Compound & Symmetry & System & Method & Remark & Result & observed \\
\hline
HfN$_{2}$SiV$_{4}$ & P$\bar{6}$m2, hexagonal & - & PBEsol & - & softest optical mode frequency at q = 0 (negative if unstable) 57.47 cm-1 & - \\
Ca$_{2}$CrP$_{3}$ & P$\bar{1}$, triclinic & (001) plane strained biaxially by -3% & PBEsol & - & theoretical energy band gap 0.00 eV & - \\
C$_{3}$Ge$_{5}$NbSi$_{7}$ & R3m, rhombohedral & - & r²SCAN & - & electronic DOS in a window of about ±0.4 eV centered on the Fermi energy 0.204 states/eV per atom & - \\
Cu$_{2}$Mg$_{3}$PtY$_{3}$ & P$\bar{6}$2m, hexagonal & at a pressure of 8 GPa & r²SCAN & - & volumetric change -9.088 % & - \\
NTa & P$\bar{6}$2m, hexagonal & ε_[1$\bar{1}$00] = +2%, uniaxial & HSE06 & - & theoretical energy band gap 0.00 eV & unstrained NTa (ε, hexagonal, P-62m): band gap = 0 eV (a metal, no gap) \\
Cu$_{3}$S$_{4}$Sb & P$\bar{4}$3m, cubic & (110) plane strained biaxially by -3% & SOGGA & - & electronic DOS in a window of about ±0.2 eV centered on the Fermi energy 0.234 states/eV per atom & - \\
AgAuIn$_{5}$Pd$_{5}$ & Cm, monoclinic & - & PET-OMAD-S (machine-learned potential) & - & cell volume per atom 20.0 Å^3/atom & - \\
FeGaIn & Pmmm & spins ferromagnetic & PBEsol & - & electronic DOS in a window of about ±0.4 eV centered on the Fermi energy 0.770 states/eV per atom; degree of spin polarisation around E$_{F}$ -16.67 %; maximum local spin moment 0.342 μ_B & - \\
ordered Zr$_{0.25}$Hf$_{0.75}$Si$_{0.75}$Ge$_{0.25}$ & Pm, monoclinic & - & r²SCAN & - & calculated density 9.402 g/cm³; average nearest-neighbour interatomic distance 2.584 angstrom; cell length a 5.279 angstrom; lattice parameter b 3.752 angstrom; lattice constant c 7.468 angstrom; lattice parameter β (conventional cell) 110.7 ° & - \\
HgMn$_{3}$S$_{4}$ & Pmm2, orthorhombic & - & HSE06 & not the ground state & calculated density 4.352 g/cm³; average nearest-neighbour interatomic distance 2.465 angstrom; cell length a 4.070 angstrom; lattice parameter b 8.108 angstrom; lattice constant c 5.708 angstrom; mean distance between the manganese site and the 4 closest atoms 2.457 angstrom & - \\
LiNbO3-type MgO$_{3}$Ti & - & +2.25% strain along the [1$\bar{1}$00] axis, no transverse cell relaxation & HSE06 & - & average nearest-neighbour interatomic distance 1.887 angstrom; shortest bond length from Mg to its first coordination sphere 2.056 angstrom; d$_{max}$ from Mg to its first coordination shell 2.164 angstrom & - \\
GeHfSi$_{2}$W$_{2}$ & Amm2, orthorhombic & - & r²SCAN & - & cell volume per atom 15.4 Å^3/atom & - \\
Ta2VO6 & P42/mnm & +1% biaxial strain in the (001) plane & MACE-MPA-0 (machine-learned potential) & not the ground state & cell volume per atom 12.2 Å^3/atom & unstrained Ta2VO6 (P42/mnm): volume = 11.05 Å³/atom (diffraction) \\
L12 Pt3Ge & Pm-3m & - & HSE06 & - & electronic DOS in a window of about ±0.2 eV centered on the Fermi energy 0.265 states/eV per atom; mean Fermi velocity ⟨v$_{F}$⟩ 4.027 10⁵ m/s; Voigt–Reuss–Hill shear modulus 55.92 GPa; Hill-averaged Young's modulus 155.4 GPa; elastic stiffness constant C$_{11}$ 291.6 GPa; elastic stiffness constant C$_{12}$ 206.8 GPa & - \\
AtK & F$\bar{4}$3m, cubic & - & HSE06+BSE & - & binding energy of the first direct exciton 1.079 eV; lowest bright exciton energy 3.073 eV; BSE refractive index at 589 nm 1.932 & - \\
AsBiLu$_{2}$ & P4/nmm, tetragonal & - & HSE06 & - & softest optical mode frequency at q = 0 (negative if unstable) -32.26 cm-1 & - \\
Rb$_{2}$KCu$_{3}$Bi$_{2}$ & R$\bar{3}$m, rhombohedral & - & SOGGA & - & cell volume per atom 29.9 Å^3/atom & - \\
C$_{2}$N$_{2}$ & Pbca, orthorhombic & (001) plane strained biaxially by +2%, remaining dimensions unchanged & GW (G₀W₀@r²SCAN) & - & theoretical E$_{g}$ (direct) 9.224 eV & - \\
CuIn$_{2}$S$_{4}$Ti & Amm2, orthorhombic & at the lattice parameters of In$_{2}$CuMnS$_{4}$ & HSEsol & - & magnetization M 0.12 Bohr magnetons per atom & - \\
Al$_{5}$Ni$_{4}$Ru & P4/mmm, tetragonal & - & LAK & - & electronic DOS in a window of about ±0.2 eV centered on the Fermi energy 0.476 states/eV per atom & - \\
cubic Br$_{3}$CsPb & Pm$\bar{3}$m, cubic & - & PBEsol & - & theoretical E$_{g}$ (direct) 1.423 eV & - \\
S & Pnnm, orthorhombic & at a pressure of 3 GPa & HSEsol & - & theoretical energy band gap 2.57 eV & S (Fddd) at ambient pressure: band gap = 2.6 eV (300 K) \\
HfSeTe & P2$_{1}$/m, monoclinic & - & SevenNet-l3i5 (machine-learned potential) & doubtful: it includes the strain energy of another functional's geometry & E$_{f}$ -1.09 eV atom⁻¹ & - \\
Rh$_{2}$RuSr$_{2}$ & Immm, orthorhombic & - & MVS & - & theoretical energy band gap 0.00 eV & - \\